First-principles data

- BN (P-6m2): DFT-LDA bulk elastic modulus 155 GPa; vs experiment: BN (zinc blende, F-43m): bulk modulus 400 GPa (300 K, adiabatic, derived from elastic constants)
- AuAgHg2 (Pmm2): MACE-MPA-0 (machine-learned potential) lowest zone-center optical phonon frequency (negative if imaginary) 32.71 cm⁻¹
- rutile MgF2, under biaxial strain of -3.6% in the (001) plane: PBE+D3 V/N 10.9 Å³/atom; vs experiment: unstrained MgF2 (P42/mnm): volume 10.88 Å³/atom (diffraction)
- ordered ScIn0.5Ga0.5O3 (R3), ε_[1-100] = +1.5%, uniaxial: GGA-PBEsol strain energy per atom 1.598 meV per atom, applied uniaxial stress (σ > 0 for tension) 2.998 GPa
- TiCrC2 (R-3m), +1.5% biaxial strain in the (0001) plane: GGA-PBEsol V/N 9.1 Å³/atom
- MgZrRuAl (F-43m): GGA-PBEsol V/N 16.8 Å³/atom
- SnSi5C6 (P3m1), under biaxial strain of -2.4% in the (0001) plane: GGA-PBE calculated E_gap 0.47 eV
- Ni21Sn2P6 (Fm-3m): GGA-PBE formation energy -0.42 eV/atom
- TaMoN2 (P-6), ε_[11-20] = +3%, uniaxial: GGA-PBEsol N(E) within ~0.4 eV of EF 0.451 states/eV per atom, strain energy per atom 8.712 meV per atom, applied uniaxial stress (σ > 0 for tension) 8.616 GPa
- Ge2SnN4 (Cc): GGA-PBEsol V/N 12.4 Å³/atom
- HfGeO4 (P-4m2), P = 4 GPa: GGA-PBE a-axis length 3.438 angstrom, c-axis lattice parameter 5.403 angstrom, density ρ 8.193 g cm⁻³, average nearest-neighbor distance 1.950 angstrom, shortest bond length from Ge to its first coordination sphere 1.922 angstrom, longest Ge–X distance (X = first-shell neighbor) 1.922 angstrom
- galena (PbS) (Fm-3m), +2.4% [001] uniaxial strain, lateral dimensions fixed: r2SCAN meta-GGA calculated E_gap 0.74 eV; vs experiment: unstrained PbS (Fm-3m): band gap 0.4 eV (bulk)
- PdNi3Si4 (Pm), under biaxial strain of +1.5% in the (001) plane: WC N(E) within ~0.2 eV of EF 0.256 states/eV per atom
- PtNi7Si4 (Pmm2): GGA-PBE (remark: doubtful: it includes the strain energy of another functional's geometry) formation energy -0.48 eV/atom
- CdZn2S3 (P3m1), -3.6% [1-100] uniaxial strain, lateral dimensions fixed: revPBE+D3(BJ) electron band mass 0.17 m_e
- α-CsPbBr3: GGA-PBEsol (remark: doubtful) E − E(Pnma) 30.48 meV per atom
- LiH2OCl (Cmcm): GGA-PBEsol a-axis length 7.559 angstrom, lattice parameter b 7.551 angstrom, c-axis lattice parameter 7.515 angstrom, density ρ 1.871 g cm⁻³, average nearest-neighbor distance 1.421 angstrom; vs experiment: a = 7.626, b = 7.711, c = 7.659 Å (173 K, diffraction, on the paper's own axes); LiH2OCl (phase not stated): density 1.78 g/cm³ (298 K)
- ordered Y5Ge1.5Si1.5 (P-62m), ε_[0001] = -1.5%, uniaxial: GGA-PBE V/N 24.7 Å³/atom
- VWMoSi6 (Fmm2): WC N(E) within ~0.2 eV of EF 0.332 states/eV per atom
- CrFeAs (P-62m): DFT-LDA (remark: not the ground state) total magnetic moment per atom 0.69 μ_B/atom
- ordered Ge0.5Sn0.5S0.5Se0.5 (Pmm2): GGA-PBE V/N 25.2 Å³/atom
- ordered InTe0.5S0.5 (R-3m): GGA-PBE electronic DOS g(EF) 0.508 states/eV per atom, Fermi velocity averaged over the Fermi surface 7.833 10⁵ m/s
- CdHgS2 (R3m): PBE+D3(BJ) lowest zone-center optical phonon frequency (negative if imaginary) 26.71 cm⁻¹
- chalcopyrite CuInSe2 (I-42d), under +2.25% shear between [100] and [001]: DFT-LDA calculated E_gap 0.00 eV; vs experiment: unstrained CuInSe2 (chalcopyrite, I-42d): band gap 1.0 eV (298 K)
- Mo3CrN4 (P-3m1), ε_[1-100] = -0.8%, uniaxial: r2SCAN meta-GGA V/N 9.5 Å³/atom
- CoCuGaSb (Pmc21): SevenNet-l3i5 (machine-learned potential) bulk elastic modulus 95 GPa
- HfCoNiSi2 (I-4m2): r2SCAN meta-GGA electronic DOS g(EF) 0.410 states/eV per atom, degree of spin polarisation around EF 1.39 %, largest atomic spin magnetic moment 0.834 μ_B
- SrPbSn2O6 (I-42m): SevenNet-0 (machine-learned potential) (remark: without LO-TO splitting) top zone-centre optical mode 714 cm⁻¹
- MnBi2SnO6 (Cm): GGA-PBE total magnetic moment per atom 0.46 μ_B/atom
- β-BiI (C2/m), +0.5% biaxial strain in the (100) plane: optB88-vdW calculated minimum vertical band gap 0.519 eV; vs experiment: BiI (C2/m): band gap 0.14 eV (ARPES on cleaved)
- ordered Zr1.5Ti1.5CN2 (Cm): GGA-PBEsol N(E) within ~0.4 eV of EF 0.333 states/eV per atom
- NbMoN2 (P-6m2): GGA-PBE V/N 10.5 Å³/atom